| compound | symmetry | experimental value | functional | result |
|---|---|---|---|---|
| MnTiSr2Se6 | P-3m1 | - | PET-OMat-S (machine-learned potential) | C11 63.11 GPa; C12 36.84 GPa; C13 13.45 GPa; C33 51.75 GPa; C44 -14.37 GPa; maximum phonon frequency at Γ (simulation cell) 280.4 1/cm |
| Bi2Pd4Ca | P42/mnm | - | MACE-MPA-0 (machine-learned potential) | C11 72.02 GPa; C12 80.82 GPa; C13 79.44 GPa; C33 136.5 GPa; C44 27.47 GPa |
| chalcopyrite silver gallium sulfide | I-42d | C11 = 86.5 GPa (chalcopyrite), C12 = 58.4 GPa (chalcopyrite, Brillouin scattering), C13 = 59.2 GPa (tetragonal, single crystal, 298 K), C33 = 75.8 GPa (tetragonal, single crystal, 298 K) | r2SCAN | C11 91.29 GPa; C12 59.95 GPa; C13 60.26 GPa; C33 80.21 GPa |
| RuTaLiSi | F-43m | - | SevenNet-0 (machine-learned potential) | C11 161.3 GPa; C12 165.3 GPa; C44 21.80 GPa |